{"formula": "Mg6SnO8", "sg": "Fm-3m", "xc": "r²SCAN", "formation enthalpy [eV atom⁻¹]": -2.69}
{"formula": "CdI2-type VBr2", "sg": "P-3m1", "case": "freestanding sheet, 1 layer", "xc": "r²SCAN+D3(BJ)", "remark": "not the ground state", "calculated E_gap [eV]": 2.28}
{"formula": "VSe5", "sg": "Cmcm", "xc": "r²SCAN+rVV10", "remark": "doubtful: the k-mesh, or the interpolation on it, may be too coarse", "density of electronic states g(E) within roughly 0.4 eV on either side of the Fermi level [states/eV per atom]": 0.156}
{"formula": "AuCu3-type YbSn3(111) slab", "case": "10.7 Å film", "xc": "HSE", "E_vac − EF [eV]": 3.82}
{"formula": "Ti2PdZn(100) slab", "sg": "I4/mmm", "case": "7.7 Å film", "xc": "GGA-PBEsol", "calculated E_gap [eV]": 0.00}
{"formula": "Y2Au3Ga4Al", "sg": "C222", "case": "hafnium at the yttrium position, 1 in 6", "xc": "GGA-PBEsol", "substitution energy [eV]": 1.74}
{"formula": "Al5Si", "sg": "P-62m", "case": "(10-10) surface, 8.4 Å film", "xc": "GGA-PBEsol", "E_vac − EF [eV]": 4.20}
{"formula": "NiAuIn4(101) slab", "sg": "P4/mmm", "case": "11.0 Å film", "xc": "r²SCAN+rVV10", "E_vac − EF [eV]": 4.17}
{"formula": "Sc3Cu2Zn", "sg": "P4/mmm", "case": "Pd substituting for Cu, 12.5% Pd", "xc": "AM05", "density of electronic states g(E) within roughly 0.4 eV on either side of the Fermi level [states/eV per atom]": 0.840}
{"formula": "Sr4SnO6", "sg": "R-3c", "case": "Bi substituting for Sn, 1 in 4", "xc": "HLE17", "total magnetic moment per cell [μ_B]": 0.999, "largest on-site spin moment [μ_B]": 0.131}
{"formula": "B2 CoFe", "sg": "Pm-3m", "xc": "r²SCAN", "density of electronic states g(E) within roughly 0.4 eV on either side of the Fermi level [states/eV per atom]": 0.471, "spin polarisation near the Fermi level [%]": -48.09, "largest on-site spin moment [μ_B]": 2.978, "measured": "ordered moment = 3 μB (B2, for Fe, ordered alloy, approximate value, polarised neutron diffraction)"}
{"formula": "CsIO3", "sg": "Pmn21", "xc": "r²SCAN", "average volume per atom [A^3/atom]": 20.6, "measured": "CsIO3 (R3m): volume = 20.37 Å³/atom (296 K, diffraction)"}
{"formula": "Ag2HgSnS2Se2", "sg": "C2", "case": "chlorine at the selenium position, 1 in 8", "xc": "r²SCAN", "calculated HOMO-LUMO gap [eV]": 0.000}
{"formula": "V2AlC MAX phase", "sg": "P63/mmc", "case": "Cr substituting for V, 1 in 16", "xc": "GGA-PBEsol", "density of electronic states g(E) within roughly 0.4 eV on either side of the Fermi level [states/eV per atom]": 0.559}
{"formula": "Ta7Mo", "case": "slab model of the (100) surface, about 9 Å thick ({110} on the underlying cubic axes), with Mn for the outermost Mo", "xc": "r²SCAN", "E_vac − EF [eV]": 4.75}
{"formula": "Cu2HgGeS3Se", "sg": "Cm", "xc": "HSEsol", "calculated largest gap near EF [eV]": 0.950, "calculated HOMO-LUMO gap [eV]": 0.950}